First-principles data

Compound & Symmetry & System & Method & Result & measured \\
\hline
Co8MoNbTa2 & P3m1 & - & PET-OMat-S (machine-learned potential) & lowest optical-branch frequency at the BZ center (negative for an imaginary mode) 51.84 cm^-1 & - \\
Pd2PtFe & Fm-3m & - & PBEsol & DOS near EF (about ±0.2 eV) 0.824 states/eV per atom; average Fermi velocity 2.966 10⁵ m/s; spin polarization ratio near the Fermi energy -20.55 %; maximum local spin moment 3.172 Bohr magnetons & - \\
InF3 & R-3c & - & PBEsol & atomic volume 15.0 A^3/atom & volume 15.19 Å³/atom (diffraction) \\
ZrSrSe3 & P6_3/mmc & at 0.5 GPa & r2SCAN & volume strain εV -1.181 % & - \\
MnBaSb2 & I4/mmm & - & PBEsol & cell length a 4.387 Å; lattice constant c 23.91 Å; ρ 6.290 g/cm^3; mean nearest-neighbour (NN) spacing 2.998 Å; shortest Sb–X distance (X in the first shell) 2.684 Å; distance from antimony to the furthest atom in its first coordination sphere 3.102 Å & a = 4.53, c = 24.34 Å (diffraction) \\
B2 GaCo & - & -3% biaxial strain in the (001) plane & r2SCAN & DOS near EF (about ±0.2 eV) 0.504 states/eV per atom; average Fermi velocity 3.393 10⁵ m/s; ΔE vs. the undeformed cell 10.82 meV/atom; direction-averaged in-plane stress σip (positive for tension) -4.486 GPa & - \\
ScBiSb2Te6 & R3m & - & LDA & atomic volume 31.0 A^3/atom & - \\
SeBr4 & P2_12_12_1 & - & TASK & directional harmonic mean hole mass ⟨1/mh*⟩⁻¹ 2.725 m₀ & - \\
Zr3TiSe8 & I-42m & - & MACE-MPA-0 (machine-learned potential) & lowest optical-branch frequency at the BZ center (negative for an imaginary mode) 12.42 cm^-1 & - \\
BiNiO3 & R3c & +1.5% biaxial strain in the (11-20) plane & PBE & atomic volume 12.0 A^3/atom & - \\
Sc3BN4 & I4/mmm & - & PBE & DOS near EF (about ±0.2 eV) 0.029 states/eV per atom; G_Hill 113.5 GPa; Hill Young's modulus EH 278.6 GPa; second-order elastic constant C11 249.2 GPa; second-order elastic constant C12 58.02 GPa; second-order elastic constant C13 124.8 GPa & - \\
Ge2Si5C & Pmm2 & +1.8% shear strain between [010] and [001] & GFN1-xTB (tight binding) & DOS near EF (about ±0.2 eV) 0.036 states/eV per atom; ΔE vs. the undeformed cell 1.169 meV/atom; stress in shear 1.049 GPa & - \\